{"compound": "KMgCO3F", "space_group": "No. 188", "method": "HSE06", "computed band gap [eV]": 6.93}
{"compound": "In3Au2MgLu3", "space_group": "No. 189", "method": "r²SCAN", "net moment [μB/atom]": 0.00}
{"compound": "Td-molybdenum(IV) telluride", "method": "r2SCAN+D4", "volume [Å³/atom]": 26.3, "measured": "MoTe2 (P63/mmc): volume 24.96 Å³/atom (diffraction)"}
{"compound": "monoclinic iron monogermanide", "method": "PBE", "density [g/cm³]": 7.70, "energy above competing phases [meV/atom]": 28, "cohesive energy [eV/atom]": 4.42, "states at Fermi level [per eV per atom]": 0.46}
{"compound": "potassium nonachlorodimolybdate(III) (K3Mo2Cl9)", "space_group": "No. 146", "method": "PBE", "computed band gap [eV]": 1.44}
{"compound": "IrMnBaO6", "space_group": "No. 46", "method": "r2SCAN+U", "largest atomic moment [μB]": 2.57, "magnetisation [T]": 0.03, "size of the spin polarisation at Fermi level [%]": 35, "lead of parallel spins over the best other order [meV per magnetic atom]": -35}
{"compound": "Be2LiBO4", "space_group": "No. 31", "method": "PBE", "volume [Å³/atom]": 7.2}
{"compound": "Li7Si2B2", "space_group": "No. 166", "method": "PBE", "volume [Å³/atom]": 12.8}
{"compound": "Sr2FeOsO6", "space_group": "Fm-3m", "method": "r2SCAN+U", "computed least direct gap [eV]": 1.05}
{"compound": "AlSeCl", "space_group": "No. 14", "method": "r2SCAN+rVV10", "volume [Å³/atom]": 26.3}
{"compound": "BiSb3Te3", "space_group": "R3m", "method": "r2SCAN+rVV10", "energy of formation [eV/atom]": -0.13}
{"compound": "monoclinic indium orthotantalate", "method": "r2SCAN, quasi-harmonic to first order", "mean linear thermal expansion at 300 K by r2SCAN [10⁻⁶/K]": 4.0, "mean linear thermal expansion from 300 to 1000 K by r2SCAN [10⁻⁶/K]": 5.2, "mean Grüneisen parameter at 300 K by r2SCAN": 0.87, "thermal pressure coefficient at 300 K by r2SCAN [MPa/K]": 2.24}
{"compound": "double perovskite RuNiLa2O6", "method": "r2SCAN+U", "largest atomic moment [μB]": 1.66, "magnetisation [T]": 0.00, "lead of parallel spins over the best other order [meV per magnetic atom]": -13}
{"compound": "Al6VTi", "space_group": "No. 123", "method": "PBE", "energy of formation [eV/atom]": -0.34}
{"compound": "TcCrNaO4", "space_group": "No. 8", "method": "r2SCAN+U", "net moment [μB/atom]": 0.00}
{"compound": "NbZrSi", "space_group": "No. 139", "method": "PBE", "net moment [μB/atom]": 0.00}
{"compound": "EuClF", "space_group": "P4/nmm", "method": "PBE0", "band gap by PBE0 [eV]": 3.87}
{"compound": "Cs2NiVCl6", "space_group": "I4/mmm", "method": "PBE", "net moment [μB/atom]": 0.00}
{"compound": "SnMgLu2O6", "space_group": "No. 146", "method": "r2SCANh", "net moment [μB/atom]": 0.00}
{"compound": "GaZn2CuTe4", "space_group": "No. 121", "method": "r2SCANh", "energy of formation [eV/atom]": -0.51}
{"compound": "hexagonal cadmium dihydroxide", "method": "r2SCAN+rVV10", "net moment [μB/atom]": 0.00}
{"compound": "MnZnK2F6", "space_group": "No. 123", "method": "r2SCAN+U", "energy of formation [eV/atom]": -2.94}
{"compound": "D88 Zr5Si3", "method": "PBEsol", "net moment [μB/atom]": 0.00}
{"compound": "FeVO5P", "space_group": "No. 15", "method": "r2SCAN+U", "density [g/cm³]": 4.04}